{"formula": "Li3ScIn4", "sg": "R-3m", "case": "(01-18) surface", "xc": "DFT (r2SCAN)", "surface energy per unit area [J/m²]": 0.8}
{"formula": "IrGe", "sg": "Pnma, no. 62", "xc": "DFT (PBEsol)", "square-wire resistivity ρ (w = 8 nm, T = 300 K, SOC included) [μΩ·cm]": 30.2}
{"formula": "Ca3PdAu", "sg": "P21/c", "xc": "DFT (r2SCAN)", "net spin moment [Bohr magnetons per atom]": 0.0}
{"formula": "CuIn2PS2", "sg": "I-4m2, no. 119", "xc": "DFT (r2SCAN)", "ρ [g cm⁻³]": 4.73, "signed distance to the hull of all other phases (positive above) [meV atom⁻¹]": 16, "energy of cohesion [eV atom⁻¹]": 3.53}
{"formula": "defect chalcopyrite HgGa2Se4", "sg": "I-4", "xc": "DFT (r2SCAN)", "calculated bandgap [eV]": 1.4, "experiment": "band gap 1.95 eV"}
{"formula": "Zr2NiP(012) slab", "sg": "P21/m, no. 11", "case": "spin-restricted", "xc": "DFT (r2SCAN)", "work function Φ [eV]": 3.7}
{"formula": "tetragonal SrBi2Ta2O9(100) slab", "xc": "r²SCAN+rVV10", "surface energy per unit area [J/m²]": 1.3}
{"formula": "Ta6O", "sg": "C2/m, no. 12", "xc": "the Boltzmann equation for a metal (on r²SCAN's electron-phonon coupling, with PBEsol's spin-orbit correction)", "r2SCAN electron mean free path at 300 K, including any spin-orbit correction [nm]": 6.5, "phonon contribution to the electrical resistivity at 300 K [μΩ·cm]": 25.32, "electrical resistivity of a square nanowire 8 nm wide at 300 K (r2SCAN, with any SOC correction) [μΩ·cm]": 46.5, "electron transport relaxation time τ_tr at 300 K (Drude model, r2SCAN, incl. any SOC correction) [fs]": 12.4, "ratio of worst-direction to best-direction resistivity in r2SCAN, after any SOC correction": 2.65, "lowest principal value of ρ_e-ph at 300 K from r2SCAN with any correction for spin-orbit interaction [μΩ·cm]": 17.75}
{"formula": "Sc2Pt4Al3(130) slab", "sg": "Cmce, no. 64", "xc": "DFT (r2SCAN)", "work function Φ [eV]": 4.2}
{"formula": "BaPd2In3", "sg": "P6/mmm, no. 191", "xc": "DFT (r2SCAN)", "shear modulus [GPa]": 26, "Young's modulus (Y) [GPa]": 70}
{"formula": "CuScS2", "sg": "P3m1, no. 156", "xc": "DFT (r2SCAN)", "net spin moment [Bohr magnetons per atom]": 0.0}
{"formula": "AgTaWO6", "sg": "R3, no. 146", "xc": "hybrid DFT (HSE06)", "volume per atom [Å³/atom]": 13}
{"formula": "ZnBeTe2", "sg": "I-42d, no. 122", "xc": "DFT (r2SCAN)", "optical dielectric constant calculated with r2SCAN": 7.38}
{"formula": "Sc2InS", "sg": "P63/mmc, no. 194", "case": "spin-orbit: if heavy", "xc": "phonons alone in r²SCAN, at 300 K", "r2SCAN electron-phonon resistivity at 300 K, SOC-corrected where applicable [μΩ·cm]": 36.53, "r2SCAN electron mean free path at 300 K, including any spin-orbit correction [nm]": 5.5}
{"formula": "CdGaPS", "sg": "Pca21", "xc": "DFT (r2SCAN)", "calculated bandgap [eV]": 1.9}
{"formula": "γ-MgH2", "sg": "Pbcn, no. 60", "xc": "DFT (r2SCAN)", "calculated Kane energy at the minimum direct band gap [eV]": 0.00}
{"formula": "Sr(SH)I(20-21) slab", "sg": "P63mc, no. 186", "xc": "r²SCAN+rVV10", "surface energy per unit area [J/m²]": 0.4}
{"formula": "SiTe2", "sg": "C2/c, no. 15", "case": "temperature: 600, bands: hse06, carriers: electrons, doping: 19", "xc": "strained cells' levels (r²SCAN, without spin-orbit coupling)", "electron deformation potential [eV]": 0.4}
{"formula": "In2Sb2Te5", "sg": "P-3m1", "xc": "r²SCAN+rVV10", "formation energy from the elements [eV atom⁻¹]": -0.2}
{"formula": "stannite Cu2ZnGeS4", "sg": "I-42m, no. 121", "xc": "DFT (r2SCAN)", "volume per atom [Å³/atom]": 19}
{"formula": "Fe2O(BO3)", "sg": "P21/c, no. 14", "xc": "r²SCAN+U with independent particles and r²SCAN+U's gap, where absorption reaches 1 per μm", "photon energy at which the absorption coefficient reaches 1 μm⁻¹ [eV]": 0.96}
{"formula": "CaLaZn10(010) slab", "sg": "Pmmm, no. 47", "xc": "DFT (r2SCAN)", "surface energy per unit area [J/m²]": 1.2}
{"formula": "Ta3W2Mo4", "sg": "I4/mmm, no. 139", "case": "spin-orbit: if heavy", "xc": "the Boltzmann equation for a metal (r²SCAN, scaled by Ziman's formula, with PBEsol's spin-orbit correction)", "r2SCAN Ziman electron-phonon resistivity at 77 K, SOC-corrected where applicable [μΩ·cm]": 0.65}
{"formula": "Mg30FeGeO32", "sg": "P4/mmm, no. 123", "xc": "r²SCAN+U", "largest atomic magnetic moment [μ_B]": 3.35, "saturation magnetisation μ_0M_s [T]": 0.00, "magnetic energy difference ΔE = E_other − E_FM (lowest-energy other order) [meV per magnetic atom]": -5}
{"formula": "Ta5Ga2Sn", "sg": "Fmmm", "xc": "DFT (r2SCAN)", "shear modulus [GPa]": 88, "Young's modulus (Y) [GPa]": 228}
{"formula": "RbBa4Sb3O", "sg": "I4/mcm, no. 140", "xc": "DFT (r2SCAN)", "shear modulus [GPa]": 17, "Young's modulus (Y) [GPa]": 42}
{"formula": "KLiSO4", "sg": "Pna21, no. 33", "case": "compare: mixture", "xc": "RPBE", "DFT-RPBE band gap energy E_g [eV]": 5.23}
{"formula": "Bi2TeO6(21-1) slab", "sg": "P21/c, no. 14", "xc": "DFT (r2SCAN)", "remark": "perhaps lowered by a distortion", "surface energy per unit area [J/m²]": 0.8}
{"formula": "Li2Mn3O7", "sg": "P-1, no. 2", "xc": "hybrid DFT (HSE06)", "calculated bandgap [eV]": 3.6}
{"formula": "C16 Zr2Ni", "sg": "I4/mcm", "xc": "DFT (r2SCAN)", "shear modulus [GPa]": 18, "Young's modulus (Y) [GPa]": 52, "experiment": "Zr2Ni (I4/mcm): Young's modulus 76.82 GPa (polycrystal, film, nanoindentation)"}
{"formula": "Ta7Mo5", "sg": "Cmmm, no. 65", "xc": "DFT (r2SCAN)", "formation energy from the elements [eV atom⁻¹]": -0.1}
{"formula": "Sc2ZrN3", "sg": "C2/m, no. 12", "xc": "DFT (r2SCAN)", "ρ(300 K) for 8 nm × 8 nm wire from r2SCAN [μΩ·cm]": 28.3}